Calculated properties

crystal & space group & system & theory & remark & calculated band-gap energy [eV] & lab value \\
\hline
B8 magnesium telluride & - & - & MVS & - & 1.8 & MgTe (phase not stated): band gap = 3.5 eV (approximate) \\
YScB4 & Immm & - & r2SCAN meta-GGA & - & 0.0 & - \\
Ba$_{2}$ZrTiO$_{6}$ & Fm$\bar{3}$m & [111] axis strained uniaxially by +1.5% & r2SCAN meta-GGA & - & 2.7 & unstrained Ba2ZrTiO6 (alloy, Pm-3m): band gap = 3.3 eV (diffuse reflectance) \\
K$_{2}$PbSSe & P2$_{1}$/m & - & HSE06 hybrid DFT & - & 1.7 & - \\
Nb$_{5}$Ga & P2/m & under uniaxial strain of +1.5% in the [100] direction, other dimensions fixed & HSE06 hybrid DFT & - & 0.0 & - \\
Pb$_{4}$Hg$_{2}$SnTe$_{7}$ & R3m & - & HSE06 hybrid DFT & - & 0.0 & - \\
Sr$_{2}$AgO$_{2}$I & R$\bar{3}$m & lattice fixed to that of Sr$_{2}$AgO$_{2}$Br & GGA-PBEsol & - & 2.7 & - \\
Rb$_{2}$CaThSe$_{4}$ & P2/m & - & HSE06 hybrid DFT & - & 2.8 & - \\
Ga$_{2}$Al$_{2}$P$_{3}$Sb & C2 & - & DFT-LDA & - & 1.0 & - \\
AgCuHgSnS$_{4}$ & I$\bar{4}$ & ε$_{biax}$ = +1.5% in the (100) plane, all other strains zero & HSE06 hybrid DFT & - & 0.8 & - \\
MgHfF6 & Fm-3m & - & GLLB-SC & - & 12.2 & - \\
Ti$_{2}$Pt$_{2}$GeSi & R3m & [0001] axis strained uniaxially by -2.25% & HSE06 hybrid DFT & - & 1.6 & - \\
KAlSeTe & I2$_{1}$2$_{1}$2$_{1}$ & [010] axis strained uniaxially by +1.2% & DD-r2SCANH & - & 4.1 & - \\
InBNP & Pmc2$_{1}$ & - & WC & - & 0.0 & - \\
LaYPdCu & Amm2 & - & HSE06 hybrid DFT & - & 0.0 & - \\
K$_{2}$MgCdBi$_{2}$ & P$\bar{4}$m2 & - & r2SCANh & - & 0.7 & - \\
Mo2Si & I4/mmm & - & r2SCAN meta-GGA & - & 0.0 & - \\
BaHgGa2Al & I-4m2 & - & HSE06 hybrid DFT & - & 0.0 & - \\
Y$_{3}$Si$_{2}$ & P4/mbm & lattice fixed to that of Sc$_{3}$Si$_{2}$ & HSE06 hybrid DFT & - & 0.0 & - \\
SrCaCd$_{4}$O$_{6}$ & C2 & - & HSE06 hybrid DFT & - & 2.2 & - \\
Mg$_{5}$ZnO$_{6}$ & P$\bar{6}$m2 & - & HSE06 hybrid DFT & - & 4.4 & - \\
BaSrCoNiO$_{6}$ & F$\bar{4}$3m & - & HSE06 hybrid DFT & doubtful & 0.6 & - \\
NbTaV & Imma & sheared by +4.5% between the [100] and [001] axes & r2SCAN-L & - & 0.0 & - \\
MgHgPb$_{2}$P$_{4}$ & I$\bar{4}$ & - & MVS & - & 0.7 & - \\
CaSnTeO$_{6}$ & P312 & - & AM05 & - & 2.8 & - \\
21R-SiC & R3m & - & HSE06 hybrid DFT & - & 2.7 & band gap = 2.86 eV (21R, 4.2 K, indirect, exciton gap (exciton binding energy not added)) \\
K3Al2GaSb3H3 & Cm & - & r2SCAN+D4 & - & 1.8 & - \\
Ba$_{2}$IrAgC & P4/mmm & - & DFT-LDA & - & 0.0 & - \\
Rh$_{2}$PtCuAl$_{4}$ & R$\bar{3}$m & - & HSE06 hybrid DFT & - & 0.0 & - \\
MnP-type palladium monosilicide & - & under uniaxial strain of -3.6% in the [001] direction, other dimensions fixed & GGA-PBEsol & - & 0.0 & unstrained PdSi (B31, Pnma): band gap = 0 eV (a metal, no gap) \\
D022-Mn3Ga & I4/mmm & - & r2SCAN+rVV10 & - & 0.0 & band gap = 0 eV (tetragonal DO22, a metal, no gap) \\
In$_{6}$PAs$_{3}$Sb$_{2}$ & P$\bar{4}$m2 & - & DFT-LDA & - & 0.0 & - \\